Simulation summary

Compound, Space group, Case, Functional, Volume [Å³ per atom], observed
PbHfS3, Pnma, -, r²SCAN, 24.3, volume 23.40 Å³/atom (diffraction)
NdB6 (neodymium hexaboride), "Pm-3m, No. 221", -, r²SCAN, 10.1, volume 10.05 Å³/atom (diffraction)
Nb2S, P4/nmm, -, r2SCAN+rVV10, 17.2, -
Rb2LiAlAs2, "Cmce, No. 64", -, HSE06+D3, 24.4, -
HfZrN2IBr, "P21/m, No. 11", -, r²SCAN, 20.9, -
LiAlP2S6, "C2, No. 5", -, r2SCAN+rVV10, 19.6, -
Li3Mg2NbO6, "Fddd, No. 70", -, r²SCAN, 9.2, -
CsLiMg4(BF4)10, P-1, -, r²SCAN, 15.8, -
Mg3Zn8InTe12, P1, -, HSEsol, 29.8, -
(N2O)(SO2F2)3, "P1, No. 1", -, r2SCAN+rVV10, 14.0, -
Ca2Th2Ge3, "I213, No. 199", -, r²SCAN, 27.2, -
NaLi7V8B18F2, "P3m1, No. 156", -, r²SCAN, 9.8, -
Ga2CrTe3, "R3m, No. 160", -, r2SCAN+D4, 26.9, -
CsIr4GaAl2Ge, "P4/nmm, No. 129", -, r2SCAN+rVV10, 17.9, -
Sr2CrGeO6, Fm-3m, -, r²SCAN, 11.1, -
CuAg5, "Cmmm, No. 65", -, r²SCAN, 16.4, -
defect chalcopyrite zinc indium telluride, -, -, r2SCAN+rVV10, 33.4, -
Ta3MoS8, "P63/mmc, No. 194", -, r2SCAN+rVV10, 19.0, -
FeSi64, "P-43m, No. 215", -, r²SCAN, 19.9, -
Zr2RuPd2Pb2, I4/mmm, -, r²SCAN, 20.9, -
Be3W3H16C4O12, "P-43n, No. 218", -, r2SCAN+rVV10, 11.2, -
CsHf8Nb8Si16Sb9Te7, "P4mm, No. 99", -, r2SCAN+rVV10, 23.4, -
ScPt5Ge, "P4/mmm, No. 123", -, LDA, 15.5, -
Sr3Al2O5F2, "I4/mmm, No. 139", -, HSE, 12.4, -
MgAl2SiN4, "Pc, No. 7", -, r2SCAN+rVV10, 10.5, -
BeB2 (beryllium diboride), "Cmcm, No. 63", -, r²SCAN, 7.7, -
Cu2HgSnSe2S2, "C2, No. 5", -, r2SCAN+rVV10, 22.6, -
Hg2(BF4)F3, "R-3, No. 148", -, HSE06+D3, 16.7, -
Cs2BaAu4, "Immm, No. 71", -, r²SCAN, 34.6, -
ScTaW2C4, Pnnm, -, r²SCAN, 10.8, -
AuSnAsTe, "R3m, No. 160", -, r2SCAN+rVV10, 29.8, -
CuP15, P21/c, no spin, r²SCAN, 23.4, -